Simulation summary

With r²SCAN, we obtain for the cerium cobalt germanide CeCo2Ge2 [I4/mmm] a volume per atom of 17 A^3/atom.

With r²SCAN, we obtain for the scandium niobium germanide ScNbGe [P4/nmm] a maximum magnetic moment on an individual atom of 0.27 μB, a saturation magnetic polarisation J_s of 0.13 T, an unsigned degree of spin polarisation at E_F of 27 % and an energetic preference for ferromagnetism over the lowest-lying alternative ordering of 5 meV per magnetic atom.

Calculations on BaRhO3 [Pnma] (no spin) with GGA-PBE yield a crystallographic density D_x of 6.38 g/cm3, a cohesive energy (E_coh) of 5.06 eV per atom and a Fermi-level density of states of 0.73 per eV per atom.

With r²SCAN, we obtain for the lead niobium sulfide PbNbS3 [P2] a volume per atom of 24 A^3/atom.

Calculations on defect stannite In2HgTe4 with HSE yield a calculated E_g of 1.2 eV. In experiments on it, the band gap is 0.9 eV (defect stannite, single crystal, 300 K, direct, E perpendicular to c, electroreflectance).

With r²SCAN+U, we obtain for Na3Co2AlO6 [P-3m1] a crystallographic density D_x of 4.59 g/cm3 and a formation energy with respect to competing phases of 10 meV per atom.

Calculations on bismuth orthoborate (BiBO3) [R3] with r²SCAN+rVV10 yield a crystallographic density D_x of 6.81 g/cm3, a formation energy with respect to competing phases of 62 meV per atom and a cohesive energy (E_coh) of 5.46 eV per atom.

Calculations on the lithium lanthanum tin phosphide LiLaSnP2 [P21/m] with r²SCAN yield a crystallographic density D_x of 4.22 g/cm3, a formation energy with respect to competing phases of 18 meV per atom and a cohesive energy (E_coh) of 4.06 eV per atom.

With GGA-PBE, we obtain for MoTaCN [P3m1] a formation energy from the elements of -0.6 eV per atom.

Calculations on Lu2HfO4S [Cmc21] with PBEsol, Reuss's bound at 300 K yield a Reuss-averaged bulk modulus at 300 K (PBEsol) of 148 GPa.

Calculations on the chromium titanium fluoride CrTiF5 [C2/c] with r²SCAN yield a formation energy from the elements of -3.2 eV per atom.

Calculations on the lithium silver vanadium oxide LiAg2VO4 [I-4] with r²SCAN+rVV10 yield a volume per atom of 13 A^3/atom.

With r²SCAN, we obtain for CrOs [Pm-3m] a modulus of rigidity of 75 GPa and a modulus of elasticity in tension of 205 GPa.

Calculations on CeCo3P2 [P6/mmm] with r²SCAN yield a volume per atom of 14 A^3/atom.

Calculations on the silver niobium sulfide Ag3NbS4 [I-42m] with vdW-DF-cx yield a calculated E_g of 1.0 eV.

Calculations on the vanadium molybdenum carbide VMo2C2 [Pnma] with r²SCAN yield a crystallographic density D_x of 8.02 g/cm3, a cohesive energy (E_coh) of 6.53 eV per atom and a Fermi-level density of states of 0.554 per eV per atom.

With r²SCAN, we obtain for Rb3Sb2Br9 [P-3m1] a volume per atom of 37 A^3/atom. As measured, it has a volume of 37.89 Å³/atom (diffraction).

With r²SCAN, we obtain for KLa5Bi2Se6 [C2] a crystallographic density D_x of 6.48 g/cm3 and a cohesive energy (E_coh) of 4.79 eV per atom.

Calculations on BaCaAuBi [F-43m] (no spin) with r²SCAN+rVV10 yield a calculated E_g of 0.6 eV.

Calculations on glaserite-type rubidium lutetium double phosphate with r²SCAN yield an optical dielectric constant calculated with r2SCAN of 2.67.

With r²SCAN, we obtain for the rubidium potassium lead oxide RbKPbO3 [C2/c] a total magnetic moment per atom of 0.0 μ_B/atom.

Calculations on the strontium cobalt oxide Sr2CoO4 [P21] with r²SCAN+U yield a volume per atom of 16 A^3/atom.

Calculations on Zn3FeSe3S [Pmm2] with HSE yield a calculated lowest direct bandgap of 2.88 eV.

With r²SCAN, we obtain for the sodium lithium scandium sulfide NaLi2ScS3 [P3m1] a crystallographic density D_x of 2.23 g/cm3 and a cohesive energy (E_coh) of 4.13 eV per atom.